Simulation summary

## Cl6 Co1 Tc1 in P2/m, No. 10
r²SCAN+U+rVV10 results
max. atomic moment: 2.62 μ_B
volume magnetization μ0M: 0.00 T
energy gain of the FM state over the most stable alternative spin configuration: -22 meV per magnetic atom

## SrLaNiO4 in I4mm
r²SCAN+U results
cell volume per atom: 13 Å^3/atom

## Na1 P2 Pd4 in Cmmm, No. 65
r²SCAN+rVV10 results
volumetric mass density: 7.81 g/cc
signed distance to the hull of all other phases (positive above): -1 meV/atom
cohesion energy: 4.26 eV per atom
density of states at the Fermi level: 0.34 per eV per atom

## rock-salt MoH
r2SCAN meta-GGA results
bulk modulus K: 268 GPa

## cesium hexafluorostannate (Cs2SnF6) in P-62m, No. 189
HSEsol results
magnetic moment per atom: 0.0 μB per atom

## 1T-platinum diselenide in P-3m1, No. 164
rev-vdW-DF2 results
cell volume per atom: 21 Å^3/atom
experiment: volume 20.18 Å³/atom (diffraction)

## nickel oxyhydroxide (NiO(OH)) in Cmc21, No. 36
HSE06 hybrid DFT results
theoretical VBM–CBM gap: 2.1 eV
experiment: NiO(OH) (phase not stated): optical gap 1.75 eV (approximate, n-type, charged electrode material, optical absorption)

## Cu1 Eu1 Sn1 in P63/mmc, No. 194
r²SCAN+rVV10 results
shear modulus G: 24 GPa
elastic modulus: 62 GPa

## Na2 O8 Te1 Ti2 in C2/m, No. 12
r²SCAN+rVV10 results
volumetric mass density: 4.05 g/cc
signed distance to the hull of all other phases (positive above): 22 meV/atom
cohesion energy: 5.31 eV per atom

## MgBi in R-3m
r²SCAN+rVV10 results
shear modulus G: 17 GPa
elastic modulus: 45 GPa

## Ca2 Ni5 O12 in P-1, No. 2
r²SCAN+U results
formation enthalpy: -1.3 eV per atom

## Br4 In4 Pd1 in P-43m, No. 215
optB86b-vdW results
volumetric mass density: 5.23 g/cc
signed distance to the hull of all other phases (positive above): 211 meV/atom

## Au2 Cs1 Li1 S2 in Cmme, No. 67
r²SCAN+rVV10 results
formation enthalpy: -0.8 eV per atom

## O6 Si1 Sr1 Te1 in P6322, No. 182
r2SCAN meta-GGA results
cell volume per atom: 13 Å^3/atom

## Mn1 Nb2 S4 in Pc, No. 7
HSE06+D3 results
theoretical VBM–CBM gap: 0.9 eV

## Mo2 Ni3 Si1 in P63/mmc, No. 194
r2SCAN meta-GGA results
magnetic moment per atom: 0.2 μB per atom

## KAs4O6F in P6mm
r²SCAN+rVV10 results
magnetic moment per atom: 0.0 μB per atom

## Cl2 H1 Lu1 in P63/mmc, No. 194
rev-vdW-DF2 results
volumetric mass density: 5.55 g/cc
signed distance to the hull of all other phases (positive above): -48 meV/atom

## F3 Fe1 H1 K1 O1 in Pnma, No. 62
r2SCAN meta-GGA results
formation enthalpy: -2.3 eV per atom

## Rb2TiN2 in Ibam
r²SCAN+rVV10 results
formation enthalpy: -0.8 eV per atom

## Ag2 Mn1 O4 Zn1 in P2/m, No. 10
r2SCAN meta-GGA results
FM stabilisation energy with both spin configurations on a common structure: -4.4 meV per magnetic atom
change in ferromagnetic stabilization energy per 1% increase in volume: 0.24 meV per magnetic atom
ratio of local moment magnitudes in the ferromagnetic state to those in the antiferromagnetic state: 1.01
(V_↑↑ − V_↑↓)/V_↑↓: 0.03 %

## LiSc2SbO6 in Pmn21
r2SCAN meta-GGA results
formation enthalpy: -2.9 eV per atom

## Dy1 Lu1 S3 in R32, No. 155
DFT (PBEsol) results
PBEsol energy gap between non-f states at the valency found in the Hubbard-I limit: 2.3 eV

## La2 Mo1 O6 in R-3, No. 148
r2SCAN meta-GGA results
magnetic moment per atom: 0.0 μB per atom

## Cd5 Gd1 Pt2 in Immm, No. 71
r2SCAN meta-GGA results
cell volume per atom: 21 Å^3/atom

## BaTeO4 in I41/a
AFQMC on cohesion (with the RPA's size correction) results
AFQMC cohesive energy: 4.47 eV per atom
relative correlation contribution to the cohesive energy: 50 %

## Be1 I12 Zr6 in R-3, No. 148
r²SCAN+rVV10 results
theoretical Eg^dir: 1.00 eV

## Al2 Eu1 La1 O6 in Fm-3m, No. 225
r2SCAN meta-GGA results
magnetic moment per atom: 0.6 μB per atom

## Fe(OH)Cl2·H2O in P1, No. 1
HSE06+D3 results
theoretical VBM–CBM gap: 3.2 eV

## MnCrO3(OH) in Pc
r²SCAN+U results
theoretical Eg^dir: 1.66 eV

## Ag4 K1 O10 Y5 in P-3m1, No. 164
r2SCAN meta-GGA results
formation enthalpy: -2.6 eV per atom

## Li2 S3 Sn1 in C2/m, No. 12
r²SCAN+rVV10 results
cell volume per atom: 18 Å^3/atom
experiment: Li2 S3 Sn1 (C2/c): volume 18.06 Å³/atom (296 K, diffraction)